Calculated properties

| Crystal | Space group | System | Functional | Atomic volume [Å^3/atom] | experiment |
|---|---|---|---|---|---|
| SrZn₅ | P6/mmm | - | optB86b-vdW | 19.5 | SrZn5 (Pnma): volume = 19.59 Å³/atom (diffraction) |
| InGaSe₂ | Cc | - | GGA-PBEsol | 25.9 | - |
| zircon LuVO₄ | - | [110] axis strained uniaxially by +2% | GGA-PBEsol | 12.7 | unstrained LuVO4 (I41/amd): volume = 12.80 Å³/atom (298 K, diffraction) |
| WCu₃Al₄ | Cmmm | - | MACE-MPA-0 (machine-learned potential) | 13.6 | - |
| MgPb2Se3 | P-3m1 | - | SevenNet-l3i5 (machine-learned potential) | 26.9 | - |
| CsAlTe₂ | C2/c | - | GGA-PBEsol | 39.5 | - |
| trigonal Se | P3₁21 | (101̄0)-plane biaxial strain: -1% | PBEsol+D3(BJ) | 22.1 | unstrained Se (P3221): volume = 27.10 Å³/atom (diffraction) |
| InGa₂B₂As₅ | R3m | pressurized to 3 GPa | PET-OMat-S (machine-learned potential) | 19.9 | - |
| Ru₅PtAl₆ | C2/m | - | SG4 | 13.3 | - |
| Sr2CaSnTe4 | P2/m | - | PET-MAD-S 1.6 (machine-learned potential) | 34.9 | - |
| PtS | P4₂/m | (001)-plane biaxial strain: -0.75% | LDA | 16.4 | unstrained PtS (P42/mmc): volume = 18.36 Å³/atom (diffraction) |
| GaAl2P2Sb | I-4m2 | - | r²SCAN | 23.2 | - |
| NaBSiS4 | I-4 | - | r²SCAN | 20.1 | - |
| SnSi₆C | Pm | - | r²SCAN | 18.6 | - |
| Mg₂CdZnO₄ | I4̄2m | (001)-plane biaxial strain: +1.6% | r²SCAN | 12.9 | - |
| Ta8Ir | I4/mmm | - | r²SCAN | 17.5 | - |